Q: What does DFT-PBEsol give for CaSiOSe2 (space group P212121, no. 19)?
A: The shear modulus (Hill average) is 23.41 GPa, the Young's modulus (Hill average) is 55.72 GPa, the Poisson's ratio (Hill average) is 0.190, the longitudinal speed of sound in a polycrystal is 4.035 km/s and the transverse speed of sound in a polycrystal is 2.496 km/s.

Q: What does MACE-MPA-0 (machine-learned potential) give for CsNaZn2P2 (space group P4mm)?
A: The shear modulus (Hill average) is 10.51 GPa, the Young's modulus (Hill average) is 28.15 GPa, the elastic constant C11 is 73.55 GPa, the elastic constant C12 is 19.81 GPa, the elastic constant C13 is 18.68 GPa and the elastic constant C33 is 28.56 GPa.

Task: estimate the SevenNet-l3i5 (machine-learned potential) result for Lu2W2C3 (space group C2/m).
Answer: shear modulus (Hill average) 66.42 GPa, Young's modulus (Hill average) 175.4 GPa, Poisson's ratio (Hill average) 0.321, longitudinal speed of sound in a polycrystal 4.458 km/s, transverse speed of sound in a polycrystal 2.291 km/s and elastic Debye temperature 316.0 K

Q: What does MACE-MPA-0 (machine-learned potential) give for Ru3RhCo6 (space group P3m1, no. 156)?
A: The shear modulus (Hill average) is 116.8 GPa, the Young's modulus (Hill average) is 298.7 GPa, the elastic constant C11 is 407.3 GPa, the elastic constant C12 is 159.5 GPa, the elastic constant C13 is 119.7 GPa and the elastic constant C33 is 418.7 GPa.

Task: estimate the MACE-MPA-0 (machine-learned potential) result for Mn2Ag3 (space group I4/mmm) (remark: not the ground state).
Answer: shear modulus (Hill average) 22.07 GPa, Young's modulus (Hill average) 61.24 GPa, elastic constant C11 95.72 GPa, elastic constant C12 94.78 GPa, elastic constant C13 82.01 GPa and elastic constant C33 108.9 GPa

Q: What does PET-MAD-S 1.6 (machine-learned potential) give for ZrNbMo2Si2 (space group Pmn21)?
A: The shear modulus (Hill average) is 100.6 GPa, the Young's modulus (Hill average) is 251.8 GPa, the Poisson's ratio (Hill average) is 0.252, the longitudinal speed of sound in a polycrystal is 6.405 km/s, the transverse speed of sound in a polycrystal is 3.690 km/s and the elastic Debye temperature is 482.2 K.

Q: What does DFT-PBEsol give for Cd2ZnSe3 (space group P3m1, no. 156)?
A: The shear modulus (Hill average) is 18.03 GPa, the Young's modulus (Hill average) is 48.77 GPa, the elastic constant C11 is 81.67 GPa, the elastic constant C12 is 40.99 GPa and the elastic constant C13 is 38.61 GPa.

Task: estimate the PET-OMAD-S (machine-learned potential) result for In2Ga5PSb6 (space group R3m, no. 160).
Answer: shear modulus (Hill average) 22.99 GPa, Young's modulus (Hill average) 59.37 GPa, elastic constant C11 78.94 GPa, elastic constant C12 30.35 GPa, elastic constant C13 28.59 GPa and elastic constant C33 95.22 GPa

Task: estimate the EAM (force field) result for Ta3FePt (space group Cmme).
Answer: shear modulus (Hill average) 40.74 GPa, Young's modulus (Hill average) 113.2 GPa, Poisson's ratio (Hill average) 0.389, longitudinal speed of sound in a polycrystal 3.699 km/s, transverse speed of sound in a polycrystal 1.577 km/s and elastic Debye temperature 210.2 K

Task: estimate the SevenNet-l3i5 (machine-learned potential) result for hcp La (space group P63/mmc, no. 194).
Answer: shear modulus (Hill average) 5.63 GPa, Young's modulus (Hill average) 15.85 GPa, elastic constant C11 36.64 GPa, elastic constant C12 22.59 GPa, elastic constant C13 24.90 GPa and elastic constant C33 38.51 GPa
In the lab, La (4-layer polytype, P63/mmc) shows a Young's modulus of 36.6 GPa (CRC handbook value). In the lab, La (dhcp, P63/mmc) shows a shear modulus of 14.9 GPa.

Task: estimate the MACE-MPA-0 (machine-learned potential) result for Cu3AsSeS3 (space group Ama2, no. 40).
Answer: shear modulus (Hill average) 21.32 GPa, Young's modulus (Hill average) 57.21 GPa, highest zone-centre vibration of the computed cell 284.8 cm⁻¹, energy relative to the Cm order 2.427 meV/atom, Poisson's ratio (Hill average) 0.342 and longitudinal speed of sound in a polycrystal 4.345 km/s

Task: estimate the EAM (force field) result for MoPt5 (space group P-62m, no. 189).
Answer: shear modulus (Hill average) 49.58 GPa, Young's modulus (Hill average) 139.2 GPa, elastic constant C11 343.1 GPa, elastic constant C12 228.0 GPa, elastic constant C13 175.9 GPa and elastic constant C33 328.1 GPa

Task: estimate the SevenNet-l3i5 (machine-learned potential) result for MgMn2Pt9 (space group P4/mmm, no. 123).
Answer: shear modulus (Hill average) 76.48 GPa, Young's modulus (Hill average) 204.5 GPa, elastic constant C11 285.5 GPa, elastic constant C12 179.4 GPa, elastic constant C13 172.2 GPa and elastic constant C33 268.2 GPa

Q: What does PET-OMat-S (machine-learned potential) give for CrPt4Ni3 (space group I4/mmm, no. 139)?
A: The shear modulus (Hill average) is 89.58 GPa, the Young's modulus (Hill average) is 235.4 GPa, the elastic constant C11 is 299.1 GPa, the elastic constant C12 is 174.2 GPa, the elastic constant C13 is 169.1 GPa and the elastic constant C33 is 278.0 GPa.

Q: What does SevenNet-0 (machine-learned potential) give for NaTiHfTe4 (space group Cm)?
A: The shear modulus (Hill average) is 6.31 GPa, the Young's modulus (Hill average) is 16.97 GPa, the Poisson's ratio (Hill average) is 0.344, the longitudinal speed of sound in a polycrystal is 2.151 km/s, the transverse speed of sound in a polycrystal is 1.048 km/s and the elastic Debye temperature is 111.1 K.

Task: estimate the DFT-PBEsol result for Zn2Cd3S3Te2 (space group R3m).
Answer: shear modulus (Hill average) 18.69 GPa, Young's modulus (Hill average) 50.31 GPa, elastic constant C11 81.89 GPa, elastic constant C12 40.19 GPa, elastic constant C13 37.41 GPa and elastic constant C33 98.48 GPa